Computed values

Q: What does DFT-PBEsol give for TiFe4In (space group F-43m) (+2.4% biaxial strain in the (111) plane) (remark: doubtful)?
A: The volume is 13.2 Å³/atom.

Q: What does DFT-PBEsol give for ZrTi6Sn4 (space group R-3m)?
A: The volume is 18.7 Å³/atom.

Q: What does r²SCAN+D4 give for Zn3Ag7 (space group C2/m, No. 12) (-3% (001) biaxial strain)?
A: The volume is 15.8 Å³/atom.

Q: What does DFT-PBEsol give for In3GaAl2N6 (space group P1)?
A: The volume is 12.9 Å³/atom.

Task: estimate the PET-OMat-S (machine-learned potential) result for Sn3TiS6Se2 (space group C2, No. 5).
Answer: volume 24.3 Å³/atom

Task: estimate the DFT (r2SCAN) result for Hf4AlC2Se (space group P-6m2) (+0.75% biaxial strain in the (0001) plane).
Answer: volume 16.3 Å³/atom

Q: What does DFT (r2SCAN) give for Cd3Se2Te (space group P31m)?
A: The volume is 30.9 Å³/atom.

Q: What does MACE-MPA-0 (machine-learned potential) give for Al4AgCo2Ir (space group R-3m, No. 166)?
A: The volume is 13.3 Å³/atom.

Q: What does DFT-PBEsol give for In3Y3Se2S4 (space group P1, No. 1)?
A: The volume is 25.6 Å³/atom.

Q: What does hybrid DFT (HSE06) give for double perovskite YbNaCs2Cl6?
A: The volume is 31.0 Å³/atom.

Q: What does PET-OMAD-S (machine-learned potential) give for rock-salt yttrium mononitride (space group Fm-3m, No. 225) (under uniaxial strain of +1% in the [001] direction)?
A: The volume is 14.4 Å³/atom.
Experimentally, unstrained YN (Fm-3m) has a volume of 14.65 Å³/atom (diffraction).

Q: What does PET-OMat-S (machine-learned potential) give for Rb2K2HgP2 (space group R-3m)?
A: The volume is 38.9 Å³/atom.